With TM, we obtain for Pb2NbTiAs2 (P4mm, tetragonal) a mean density of states in a window of roughly ±0.2 eV centred on EF of 0.436 states/eV per atom.
Calculations on In4Co3FeTi8 (P1, triclinic) (pressurized to 4 GPa) with DFT (PBEsol) yield a mean density of states in a window of roughly ±0.4 eV centred on EF of 0.891 states/eV per atom.
Calculations on AlCu2Ca (R-3m, rhombohedral) with HSE12s yield a cell volume per atom of 20 Å³/atom.
Calculations on Ag2S3 (R-3m, rhombohedral) (pressurized to 5 GPa) with DFT-LDA yield a mean density of states in a window of roughly ±0.2 eV centred on EF of 0.423 states/eV per atom.
With r²SCAN+rVV10, we obtain for WTe3 (Cmcm, orthorhombic) a cell volume per atom of 26 Å³/atom.
With DFT (r2SCAN), we obtain for ScAgTe2 (I-42d, tetragonal) a cell volume per atom of 34 Å³/atom.
Calculations on ordered Sn0.5Ge0.5O (Pc, monoclinic) (+0.5% biaxial strain parallel to (010)) with DD-RSH-CAM yield a calculated Eg^dir of 3.061 eV and a median energy of optical excitations of 5.952 eV.
With SevenNet-0 (machine-learned potential), we obtain for ordered Mg0.5Zn1.5La (P4/mmm, tetragonal) a lowest zone-center optical phonon frequency (negative if imaginary) of 52.94 cm-1.
With DFT (r2SCAN), we obtain for W (Im-3m) a cell volume per atom of 16 Å³/atom. When it is measured, the volume is 15.85 Å³/atom (diffraction).
With mBJ, we obtain for YGeTaO6 (P312, trigonal) an absorption edge at α = 10 μm⁻¹ of 5.562 eV, an optical reflectivity at a wavelength of 589 nm of 9.922 %, a n(589 nm) of 1.920, an optical constant k at λ = 589 nm of 0.000, a n(193 nm) of 2.162 and an optical constant k at λ = 193 nm of 0.913.
With MACE-MPA-0 (machine-learned potential), we obtain for Zr3PtNiZnAl3 (P-6) a c44 of 77.18 GPa, a ν (Hill average) of 0.318, a vL (polycrystal) of 5.186 km/s, a polycrystalline shear wave velocity of 2.677 km/s and a Debye temperature from elastic constants of 346.1 K.
With DFT (r2SCAN), we obtain for Ga5P2AsSb2 (I-4m2, tetragonal) (-3% biaxial strain parallel to (001)) (remark: doubtful) an electron effective mass of 0.09 m_e.
Calculations on RuMnNb4 (Pmma, orthorhombic) with AM05 (remark: doubtful: it includes the strain energy of another functional's geometry) yield a formation energy from the elements of -0.1 eV/atom.
With DFT (PBEsol), we obtain for Sc5RhPd4 (P4/mmm) (-1% biaxial strain in the (100) plane) a mean density of states in a window of roughly ±0.2 eV centred on EF of 0.629 states/eV per atom and a ⟨σ∥⟩ (tension positive) of -1.810 GPa.
Calculations on AuAg2RbS2 (C2/m, monoclinic) (C2/m ordering, 33% unlike pairs) with hybrid DFT (HSE06) yield a cell volume per atom of 31 Å³/atom.
With WC, we obtain for TaZnAl2 (I4/mmm) a Debye temperature from elastic constants of 447.7 K.